Within r2SCAN meta-GGA, Fe3Ni2 in P4/mmm is found to have a volume per atom of 11.3 A^3/atom.

TaNO in No. 12 (+1.5% shear strain between [100] and [010]) was studied in GGA-PBEsol, where its elastic strain energy equals 0.546 meV/atom and its shear component of the stress tensor equals 0.868 GPa.

Rb2CuMnCl6 in No. 164 was studied in GGA-PBEsol (remark: doubtful), where its ΔEf equals -1.34 eV/atom.

Within optB88-vdW, Zn6Sn in R-3m (remark: doubtful: it includes the strain energy of another functional's geometry) is found to have a ΔEf of 0.10 eV/atom.

Within TASK, AgMnInTe3 in Cm (spins parallel) is found to have a largest on-site spin moment of 4.409 Bohr magnetons.

NiIn4Ag in No. 123 (+1% biaxial strain in the (001) plane) was studied in MACE-MPA-0 (machine-learned potential), where its volume per atom equals 21.5 A^3/atom.

InGaSTe in R3m was studied in DFT-LDA (remark: doubtful: it includes the strain energy of another functional's geometry), where its ΔEf equals -0.44 eV/atom.

Within PET-OMAD-S (machine-learned potential), NbW4PtAl2 in No. 6 is found to have a K0 of 226 GPa.

Within GGA-PBEsol, D03 Fe3Al (-2.4% uniaxial strain along [111]) is found to have an orbital moment of the most magnetic element of 0.050 Bohr magnetons, an elastic strain energy of 8.105 meV/atom and a uniaxial stress σ (positive in tension) of -9.582 GPa.

PdAuAg2Sn6 in No. 3 (-1.6% uniaxial strain along [100]) was studied in PET-OMat-S (machine-learned potential) (remark: doubtful: it relaxed to a cell whose proportions differ from the given one's by over 8%), where its volume per atom equals 24.0 A^3/atom.

Within r2SCAN meta-GGA, RhSn2 in No. 64 (+2% biaxial strain in the (010) plane, other dimensions held) is found to have a ⟨dNN⟩ of 2.793 Å, a shortest bond length from Rh to its first coordination sphere of 2.792 Å and a maximum first-shell bond length around rhodium of 2.957 Å.

tetragonal Mo2N was studied in DFT-LDA, where its electronic density of states near the Fermi level (within about 0.2 eV) equals 0.717 states/eV per atom.

Hf2Nb3MoN6 in No. 38 (-3% biaxial strain in the (001) plane) was studied in r2SCAN meta-GGA, where its volume per atom equals 10.4 A^3/atom.

VCrPt6 in No. 123 was studied in WC (remark: doubtful: it includes the strain energy of another functional's geometry), where its ΔEf equals -0.38 eV/atom.

Within r2SCAN meta-GGA, Ga3AuO6 in No. 2 is found to have a hole eff. mass (directional harmonic avg.) of 2.407 m0.

Mo3VS8 in P-6m2 (at 4.5 GPa) was studied in DFT-LDA, where its total magnetic moment per atom equals 0.00 Bohr magnetons per atom.

Rh (+2% biaxial strain in the (110) plane) was studied in DFT-LDA, where its calculated band gap Eg equals 0.00 eV. In the lab, unstrained Rh (Fm-3m) shows a band gap of 0 eV (a metal, no gap).

Within r2SCAN meta-GGA, L12 Fe3Ga (+0.75% uniaxial strain along [111]) is found to have a volume per atom of 12.3 A^3/atom. Experimentally, unstrained Fe3Ga (Pm-3m) has a volume of 12.67 Å³/atom (diffraction).

Within HSE06 hybrid DFT, Sc2InGaN4 in Pm is found to have a calculated band gap Eg of 2.55 eV.

Si2HCl5 in No. 14 (+2.4% uniaxial strain along [001]) was studied in HSE06+D3, where its calculated band gap Eg equals 6.15 eV.

CuNbO3 in No. 12 (+4.5% uniaxial strain along [100]) was studied in r2SCAN meta-GGA, where its elastic strain energy equals 6.030 meV/atom and its uniaxial stress σ (positive in tension) equals 3.464 GPa.

RaCaScPO6 in No. 216 (on the lattice of RaCaScSbO6) was studied in MVS (remark: doubtful), where its hole eff. mass (directional harmonic avg.) equals 1.589 m0.

SrLaGaO4 in No. 107 was studied in GGA-PBEsol, where its volume per atom equals 13.1 A^3/atom.

YZnIn in No. 44 was studied in GGA-PBEsol, where its ΔEf equals -0.49 eV/atom.